Computed values

Formula, Space group, System, Functional, Remark, Result, measured
SrPbTi₂O₆, I4mm, fixed BaSrTi₂O₆ cell, DFT (PBE), -, mean electronic relative permittivity 6.466; long-wavelength refractive index (mean over directions) 2.543; birefringence (extraordinary less ordinary index) -0.129, "Pb0.5Sr0.5TiO3 (alloy): refractive index 2.27 (film, at 532 nm)"
MgS (magnesium monosulfide), P3m1, -, PBE+D3(BJ), -, mean electronic relative permittivity 4.021; long-wavelength refractive index (mean over directions) 2.005; birefringence (extraordinary less ordinary index) 0.006, "MgS (B1, Fm-3m): refractive index 2.271 (at 589 nm); MgS (rock-salt, Fm-3m): electronic permittivity 5.11"
InGaZnO₄ (indium gallium zinc oxide), R3m, (0001) plane strained biaxially by -1.2%, DFT (PBEsol), doubtful, mean electronic relative permittivity 4.545; long-wavelength refractive index (mean over directions) 2.132, unstrained InGaZnO4 (phase not stated): electronic permittivity 3.6
MgCdZn2O4, Amm2, +2.4% biaxial strain in the (001) plane, DFT (PBE), doubtful, mean electronic relative permittivity 5.056; long-wavelength refractive index (mean over directions) 2.249, -
zincblende zinc monoselenide, F-43m, -, DFT (PBEsol), doubtful, mean electronic relative permittivity 7.474; long-wavelength refractive index (mean over directions) 2.734, "electronic permittivity 5.9 (cubic), refractive index 2.6 (cubic, single crystal, at 633 nm)"
RbH (rubidium hydride), Fm-3m, fixed CsH cell, DFT (PBEsol), -, mean electronic relative permittivity 2.812; long-wavelength refractive index (mean over directions) 1.677; birefringence (extraordinary less ordinary index) 0.000, -
rocksalt magnesium monoxide, -, pressure: 20 GPa, DFT (PBE), -, mean electronic relative permittivity 3.108; long-wavelength refractive index (mean over directions) 1.763; birefringence (extraordinary less ordinary index) 0.000, "MgO (Fm-3m) at ambient pressure: electronic permittivity 2.95 (table mostly at 300 K), refractive index 1.7227 (polycrystal, at 1000 nm, 293 K)"
CsAuTe, Pmma, (001) plane strained biaxially by -2.4%, DFT (PBEsol), doubtful, mean electronic relative permittivity 7.237; long-wavelength refractive index (mean over directions) 2.690, -